First-principles data

| formula | space group | system | method | remark | result | experiment |
|---|---|---|---|---|---|---|
| CsRb3H4 | Pm-3m | - | RPBE | - | computed smallest direct gap 2.743 eV | - |
| defect chalcopyrite CdGa2Se4 | - | (001)-plane biaxial strain: +4.5% | DFT-PBEsol | - | electron effective mass 0.13 m₀ | unstrained CdGa2Se4 (I-4): electron mass = 0.14 m_e (single crystal, 13 K, analysis of measured exciton spectra) |
| InS | - | sheet, +4.5% uniaxial strain along a shortest lattice vector | DFT-PBE | - | electron affinity χ 4.90 eV | - |
| ZrMoTe8 | P422 | - | PET-OMat-S (machine-learned potential) | - | atomic volume 30.5 Å³/atom | - |
| Cd2Zn2S3Se | P3m1 | - | DFT-PBE | doubtful | ⟨ε_∞⟩ 6.443; zero-frequency electronic refractive index (directional average) 2.538 | - |
| Fe2PtNi5 | P4/mmm | +0.5% strain applied along the [001] axis | EAM (force field) | - | atomic volume 11.3 Å³/atom | - |
| GeBi3SbTe7 | P3m1 | - | DFT-PBEsol | - | hole conductivity effective mass (directional harmonic mean) 0.094 m₀ | - |
| In4P2NSb | R3m | +1% biaxial strain in the (0001) plane | WC | - | atomic volume 25.6 Å³/atom | - |
| GeSi2 | P-3m1 | (0001)-plane biaxial strain: +3.6% | DFT-PBE | - | elastic strain energy 30.81 meV/atom; average in-plane stress (tensile positive) 5.984 GPa | - |
| Al2NP | R3m | (0001)-plane biaxial strain: -1.5% | DFT-PBE | - | atomic volume 15.0 Å³/atom | - |
| LiBiCl4 | - | sheet, +1.5% equibiaxial in-plane strain | HSE06@PBE | - | electron affinity χ 4.47 eV | - |
| antifluorite Li2S | Fm-3m | +2% biaxial strain in the (001) plane | DFT-PBEsol | without LO-TO splitting | highest phonon wavenumber at q = 0 (without LO–TO splitting) 389 cm-1 | unstrained Li2S (Fm-3m): highest zone-centre phonon = 373 cm⁻¹ (powder, Raman spectroscopy) |
| MoAl5 | R-3c | - | DFT (LDA) | - | DOS within ~0.4 eV of E_F 0.243 states/eV per atom | - |
| LiIrIn2 | Fm-3m | - | DFT-PBEsol | - | DOS within ~0.2 eV of E_F 0.361 states/eV per atom; average Fermi velocity 8.999 10⁵ m/s; polycrystalline shear modulus in the Voigt-Reuss-Hill approximation 43.85 GPa; E_VRH 117.2 GPa; elastic modulus C11 144.3 GPa; elastic modulus C12 107.8 GPa | - |
| In4SbAs3 | P-43m | - | DFT-PBEsol | doubtful | Vickers hardness (empirical model) 2.494 GPa; longitudinal wave velocity of the polycrystalline aggregate 3.619 km/s; polycrystalline shear wave velocity 1.716 km/s; elastic Debye temperature θ_D 185.3 K | - |
| spinel GeFe2O4 | - | spins antiparallel between neighbouring (001) planes | PBE+U | - | largest atomic spin magnetic moment 3.595 μ_B | GeFe2O4 (Fd-3m): ordered moment = 3 μB (for Fe, give or take 0.1, in a non-coplanar order with six propagation vectors, by neutron diffraction, on a single crystal) |
| Cd2Zn6S7Se | Cm | - | DFT-PBEsol | - | atomic volume 20.9 Å³/atom | - |
| cubic perovskite BaTiO3 | - | (001)-plane biaxial strain: +0.8% | DFT (r2SCAN) | - | computed smallest direct gap 2.241 eV | unstrained BaTiO3 (Pm-3m): band gap = 3.41 eV (thermal gap from high-temperature equilibrium conductivity (above 600 C), conductivity minimum vs PO2) |
| HfNiGe | F-43m | lattice fixed to that of HfNiSn | PET-OMat-S (machine-learned potential) | - | polycrystalline shear modulus in the Voigt-Reuss-Hill approximation 61.34 GPa; E_VRH 146.5 GPa; elastic modulus C11 155.8 GPa; elastic modulus C12 41.83 GPa; elastic modulus C44 64.45 GPa; isotropic Poisson ratio (VRH) 0.194 | - |
| GaAl2N3 | P3m1 | +2% strain applied along the [0001] axis | DFT-PBEsol | doubtful | hole conductivity effective mass (directional harmonic mean) 0.559 m₀ | - |
| TaNbN2 | P-6m2 | 12 GPa | DFT-PBEsol | - | atomic volume 10.1 Å³/atom | - |
| WAlN2 | P3m1 | - | DFT-PBEsol | - | atomic volume 11.1 Å³/atom | - |
| WSSe | P-6m2 | P-6m2 chemical order, 35% hetero-pairs | DFT-PBEsol | - | computed bandgap energy 0.29 eV | WSSe (P3m1): optical gap = 1.89 eV (film, 1 layer, 4 K, reflectance contrast and photoluminescence) |
| BiRu2AsO6 | R3 | +1% biaxial strain in the (0001) plane | MACE-MPA-0 (machine-learned potential) | doubtful: it relaxed to a cell whose proportions differ from the given one's by over 8% | elastic strain energy 1.307 meV/atom; average in-plane stress (tensile positive) 1.680 GPa | - |
| MnRu | Amm2 | lattice fixed to that of MnNi | DFT (LDA) | - | DOS within ~0.4 eV of E_F 0.865 states/eV per atom | - |
| Nb2ZrC | P63/mmc | - | r2SCAN+rVV10 | - | computed bandgap energy 0.00 eV | - |
| BaPbSn2O6 | Amm2 | (001)-plane biaxial strain: -1% | DFT-PBEsol | - | a 8.117 Å; lattice parameter b 5.740 Å; c lattice constant 5.875 Å; mass per unit volume 8.224 g/cc; mean nearest-neighbour (NN) spacing 2.153 Å; d_min(O–first shell) 2.029 Å | - |
| RbBF4 | P4/mbm | - | DFT-PBE | - | electron effective mass 0.53 m₀ | - |
| Rb2CuCl4 | Cmce | (001)-plane biaxial strain: +1% | DFT-PBEsol | - | magnetic moment 0.13 Bohr magnetons per atom | - |
| BaAlBO3F2 | P-62c | under biaxial strain of -1.5% in the (0001) plane, other dimensions fixed | DFT-PBEsol | - | computed smallest direct gap 6.607 eV | unstrained BaAlBO3F2 (P-62c): optical gap = 7.52 eV (UV absorption edge) |
| wurtzite AlN | - | - | PW91 | - | hole conductivity effective mass (directional harmonic mean) 0.660 m₀ | - |
| Zr2Ni8AgGa | R3m | (0001)-plane biaxial strain: -1% | SevenNet-l3i5 (machine-learned potential) | - | atomic volume 13.1 Å³/atom | - |